DFT results

With DFT (r2SCAN), we obtain for SrPd2Sb2 (P4/nmm) a mean atomic volume of 23.5 Å^3/atom.
With DFT (r2SCAN), we obtain for TiCuSiAs (No. 129) a mean atomic volume of 14.6 Å^3/atom.
With DFT (r2SCAN), we obtain for NbW5 intermetallic (No. 65) a mean atomic volume of 16.2 Å^3/atom.
With DFT (r2SCAN), we obtain for Sr2Cu2In intermetallic (No. 15) a mean atomic volume of 25.4 Å^3/atom.
With DFT (r2SCAN), we obtain for ordered Rb0.25K0.5Li0.25Pb (No. 63) a mean atomic volume of 37.3 Å^3/atom.
Calculations on K2FeC4O4 (No. 70) with DFT (r2SCAN) yield a mean atomic volume of 16.6 Å^3/atom. In experiments on K2FeC4O4 (Fddd), the volume is 16.80 Å³/atom (diffraction).
Calculations on the calcium rhodium gallium silicide CaRh2GaSi (No. 129) with DFT (r2SCAN) yield a mean atomic volume of 17.1 Å^3/atom.
With DFT (r2SCAN), we obtain for VCrMn3 (Cmcm) a mean atomic volume of 14.1 Å^3/atom.